Computed values

Compound  Space group  System  Method  Result  expt.
rhombohedral YInS2  No. 166  -  HSE06  calculated smallest direct gap 2.62 eV  -
monoclinic Ba3Be4Si4B4O21  No. 4  -  HSE06  calculated smallest direct gap 8.03 eV  -
monoclinic LiSb3O8  No. 14  -  HSE06  calculated smallest direct gap 3.18 eV  -
monoclinic PbTaO3F  No. 14  -  HSE06  calculated smallest direct gap 4.77 eV  -
monoclinic magnesium potassium phosphate  No. 4  nonmagnetic calculation  r2SCAN  calculated smallest direct gap 5.43 eV  -
Tl2SrSb4Si4O20  P-31m  -  HSE06  calculated smallest direct gap 4.42 eV  -
hexagonal GaSiAsSe  No. 187  -  HSE06  calculated smallest direct gap 2.18 eV  -
SrGd2O4  Pnma  -  HSE06  calculated smallest direct gap 5.07 eV; calculated fundamental gap including spin–orbit effects 5.04 eV  -
rhombohedral BaLaScZrO6  No. 146  -  HSE06  calculated smallest direct gap 5.60 eV; calculated fundamental gap including spin–orbit effects 5.59 eV  -
Ca2Mg3WC4  P-3m1  -  r2SCANh  calculated smallest direct gap 1.29 eV; density 4.32 g/cm^3  -
LiO3  Imm2  -  HSE06  calculated smallest direct gap 3.36 eV  -
Tl2SiTe3  Pnma  -  HSE06  calculated smallest direct gap 0.63 eV  -
cubic polonium(IV) oxide  No. 225  -  r2SCAN  calculated smallest direct gap 3.34 eV  -
tetragonal tungstic oxide  No. 129  -  HSE06  calculated smallest direct gap 1.74 eV  WO3 (P21/c): smallest direct gap 3.5 eV (direct optical gap, photoelectrochemical)
ZrIrSb  F-43m  -  r2SCAN+rVV10  calculated smallest direct gap 2.14 eV  smallest direct gap 1.9 eV (powder, diffuse reflectance)
orthorhombic carbon bisulfide  No. 64  -  HSE06  calculated smallest direct gap 3.80 eV  -